With PBEsol+D3(BJ), we obtain for Al₃B₅N₈ (Amm2) (at a pressure of 2 GPa) a mean atomic volume of 9.8 Å3/atom.
Calculations on GeBiSbTe₄ (R3̄m) with r2SCANh yield a calculated energy band gap of 0.89 eV. Experimentally, it has a band gap of 0.2 eV (trigonal).
Calculations on ilmenite-type manganese metastannate (+1.5% strain applied along the [11̄00] axis) with DFT (PBEsol) yield a mean atomic volume of 12.0 Å3/atom. Experiment gives unstrained MnSnO3 (R-3) a volume of 12.02 Å³/atom (diffraction).
With PBE+D3, we obtain for In₂NP (P3m1) (+0.8% strain applied along the [11̄00] axis) a mean atomic volume of 20.9 Å3/atom.
Calculations on ScAlN₂ (Pna2₁) with r2SCAN meta-GGA yield a conduction-band effective mass of 1.27 m_e.
With PBE0@PBE, we obtain for AlBiO4 (P3221) (on the lattice of AlSbO4) a calculated energy band gap of 3.53 eV.
With DFT (PBEsol), we obtain for In₃Sb (Pmm2) a mean atomic volume of 26.7 Å3/atom.
With DFT (PBE), we obtain for rocksalt sodium fluoride (-2% biaxial strain parallel to (001)) a mean atomic volume of 12.7 Å3/atom. In the lab, unstrained NaF (Fm-3m) shows a volume of 12.44 Å³/atom (303 K, diffraction).
Calculations on TaWSSe₃ (Pm) with PBE+D3(BJ) yield a mean atomic volume of 20.0 Å3/atom.
Calculations on FeCoMnNi (Pmmm) (on the lattice of FeCoPdNi) with DFT (PBEsol) (remark: doubtful) yield a magnetic moment per atom of 1.81 μB per atom. Experiment gives unstrained FeCoMnNi (fcc, Fm-3m) a saturation moment per atom of 0.19 μB (as-cast, not at 0 K).
Calculations on CsHgSb (P6₃/mmc) with DFT (PBEsol) yield a bulk modulus B of 24 GPa.
With SevenNet-0+D3(BJ) (machine-learned potential), we obtain for In₄SnSiO₁₀ (Amm2) a lowest optical phonon frequency at Γ (imaginary shown as negative) of -281.9 cm-1.
With r2SCAN meta-GGA, we obtain for InAl₃As₄ (P2/m) (at a pressure of 7.5 GPa) a largest As–ligand distance in the first coordination shell of 2.746 Å and a volumetric change of -7.211 %.
With DFT (PBE), we obtain for Li₃Al₂Bi₂ (C2/m) (+1% biaxial strain parallel to (010)) a density of states N(E) averaged over approximately EF ± 0.2 eV of 0.229 states/eV per atom.
With DFT-LDA, we obtain for Ti₄PtPd₃Si₈ (Pm) (under +2.4% shear between [010] and [001]) a density of states N(E) averaged over approximately EF ± 0.4 eV of 0.489 states/eV per atom.
Calculations on stannic selenide (SnSe₂) (P6₃mc) (using the SnS₂ cell parameters) with DFT-LDA yield a Hill shear modulus of 36.34 GPa, an isotropic Young's modulus in the Voigt–Reuss–Hill (VRH) scheme of 95.19 GPa, a c11 of 163.1 GPa, a c12 of 68.67 GPa, a c13 of 52.13 GPa and a c33 of 103.5 GPa.
Calculations on Al₂PAs (R3m) with PET-MAD-S 1.6 (machine-learned potential) yield a bulk modulus B of 73 GPa.
With DFT (PBE), we obtain for wurtzite AlN (P63mc) (+2% biaxial strain in the (0001) plane) a lattice parameter a of 3.195 Å, a c-axis lattice parameter of 4.967 Å, a density of 3.101 g cm⁻³, a mean nearest-neighbour distance of 1.921 Å, a shortest N–neighbor distance in the first coordination shell of 1.921 Å and a largest N–ligand distance in the first coordination shell of 1.928 Å. When unstrained AlN (hexagonal, P63mc) is measured, a = 3.11, c = 4.979 Å and the density is 3.25 g/cm³ (293 K).
With SevenNet-0 (machine-learned potential), we obtain for Ge₆Si₅C (P3m1) a formation energy per atom of 0.21 eV per atom.
Calculations on SnCS₄ (C2/m) with r2SCAN meta-GGA yield a calculated energy band gap of 1.06 eV.
With HSE06@PBE, we obtain for ilmenite-type lithium metaarsenate ((0001) biaxial strain, ε∥ = +1.6%, ε⊥ = 0) a calculated energy band gap of 5.03 eV.
With DFT (PBEsol), we obtain for indium antimonate (InSbO₄) (P3₁21) a calculated energy band gap of 1.68 eV.
Calculations on SnGeHfZrO₆ (R3m) with DFT (PBE) yield a calculated minimum direct energy gap of 3.219 eV.
Calculations on MgSnO₂ (Pmn2₁) with PBEsol+U yield a calculated energy band gap of 0.97 eV.
With GW (G₀W₀@PBEsol), we obtain for MgZnO₂ (R3m) a calculated energy band gap of 3.25 eV. In the lab, MgZnO2 (alloy, P63mc) shows a band gap of 4.5 eV (film).
With HSE03, we obtain for Ti₂Si₃C₅ (P3m1) a calculated minimum direct energy gap of 1.651 eV.
With DFT (PBE), we obtain for caesium bromide (CsBr) (Fm3̄m) (using the CsCl cell parameters) a calculated minimum direct energy gap of 4.613 eV. In the lab, unstrained CsBr (Pm-3m) shows a band gap of 7.3 eV.
Calculations on Tl₅Sb₄Bi (I4̄m2) with PET-OMAD-S (machine-learned potential) yield a bulk modulus B of 37 GPa.
With GW (G₀W₀@PBEsol), we obtain for zirconium titanate (ZrTiO₄) (Cmmm) ((100) biaxial strain, ε∥ = -2.4%, ε⊥ = 0) a calculated minimum direct energy gap of 3.954 eV. As measured, unstrained ZrTiO4 (alloy, Pbcn) has a band gap of 3.65 eV (diffuse reflectance at room temperature).
With BLYP, we obtain for ZrHf₄N₅ (R3̄m) a formation energy per atom of -1.66 eV per atom.
Calculations on Pt₃NiAl₄ (R3) with vdW-DF2 yield a density of states N(E) averaged over approximately EF ± 0.2 eV of 0.253 states/eV per atom.
Calculations on MgGe₂Br₆ (P3̄m1) with rVV10 yield a formation energy per atom of -1.18 eV per atom.